DFT results

Task: estimate the r2SCAN meta-GGA result for B2S3 in P1.
Answer: net spin moment 0.00 μB per atom

Q: What does r2SCAN meta-GGA give for orthorhombic PdLa2SiO6 in Pnma, #62?
A: The enthalpy of formation is -2.85 eV atom⁻¹.

Task: estimate the r2SCAN+U result for orthorhombic V2NiO5 in Cmcm, #63.
Answer: maximum on-site magnetic moment 1.65 μ_B, saturation magnetisation μ_0M_s 0.00 T and lowest energy among non-FM spin configurations, referenced to FM -8 meV per magnetic atom

Task: estimate the r2SCAN+rVV10 result for tetragonal Nb8Ta7CrS8 in P4mm, #99.
Answer: theoretical band-gap energy 0.00 eV

Q: What does r2SCAN meta-GGA give for tetragonal MoZrO4 in P-421m, #113?
A: The volume is 12.0 Å^3/atom.

Q: What does r2SCAN+rVV10 give for orthorhombic BNO4 in Pbcm, #57?
A: The volume is 10.4 Å^3/atom.

Q: What does r2SCAN meta-GGA give for A15 OsNb3?
A: The volume is 17.0 Å^3/atom.
Measurements on OsNb3 (Pm-3n) find a volume of 16.93 Å³/atom (diffraction).

Q: What does r2SCAN+rVV10 give for monoclinic AgGeSiTe4 in C2, #5 (NSP calculation)?
A: The volume is 30.1 Å^3/atom.

Task: estimate the r2SCAN meta-GGA result for trigonal AlTaCu2 in P3m1, #156.
Answer: theoretical band-gap energy 0.00 eV

Task: estimate the r2SCAN meta-GGA result for MgFeAg2 in Pmma (remark: the magnetic order is undecided).
Answer: maximum on-site magnetic moment 3.10 μ_B, saturation magnetisation μ_0M_s 0.51 T, abs((N_↑ − N_↓)/(N_↑ + N_↓)) at E_F 38 % and lowest energy among non-FM spin configurations, referenced to FM 1 meV per magnetic atom

Task: estimate the r2SCAN meta-GGA result for the (10-14) facet of trigonal Tc2Fe2Mg2O9 in P-3c1, #165.
Answer: surface energy 1.57 J m⁻²

Q: What does r2SCAN+rVV10 give for wurtzite AlSb in P63mc, #186?
A: The volume is 29.2 Å^3/atom.
Experiment gives AlSb (F-43m) a volume of 28.86 Å³/atom (diffraction).